Computed values

formula & space group & system & method & result & expt. \\
\hline
chalcopyrite MgSiAs$_2$ & - & - & HSE06 & theoretical least direct gap 1.80 eV & band gap = 1.83 eV \\
PdCu6 & R-3m & (21-37) surface & r²SCAN & work function 4.67 eV & - \\
YPt5Si & P4/mmm & - & r²SCAN & volume 16.5 Å³/atom & - \\
Mn$_2$SiO$_4$ & Pnma, no. 62 & - & r2SCANh & theoretical least direct gap 3.41 eV; density 4.18 g/cm³; energy above competing phases -27 meV/atom & density = 4.11 g/cm³ (tephroite) \\